crystal, symmetry, system, method, remark, result, observed
orthorhombic MnAl5, "Amm2, no. 38", -, DFT (r2SCAN), -, mean atomic volume 14.0 Å^3/atom, -
ZnV2O6, Amm2, at 4 GPa, DFT (r2SCAN), -, mean atomic volume 14.1 Å^3/atom, ZnV2O6 (C2) at ambient pressure: volume 11.07 Å³/atom (diffraction)
orthorhombic BaAgAuTe2, "Cmme, no. 67", -, DFT (LDA), doubtful: it includes the strain energy of another functional's geometry, formation energy per atom -0.62 eV atom⁻¹, -
orthorhombic ordered Sn0.1Si0.5Ge0.4, "Imm2, no. 44", -, r²SCAN-L, -, calculated bandgap energy 0.61 eV, -
tetragonal SrCa2Al, "P4mm, no. 99", -, PET-OMAD-S (machine-learned potential), -, bulk modulus K 21 GPa, -
triclinic Mg2PbSiPAs3, "P1, no. 1", -, DD-RSH-CAM, -, calculated bandgap energy 1.30 eV, -
VCu, Pm-3m, -, DFT (r2SCAN), -, formation energy per atom 0.29 eV atom⁻¹, -
HfMn2Pt9, P-3m1, -, optB88-vdW, -, "near-Fermi-level density of states (DOS, window half-width ≈ 0.4 eV) 0.695 states/eV per atom; spin polarization ratio near the Fermi energy 26.55 %; highest spin moment of any atom 3.757 Bohr magnetons", -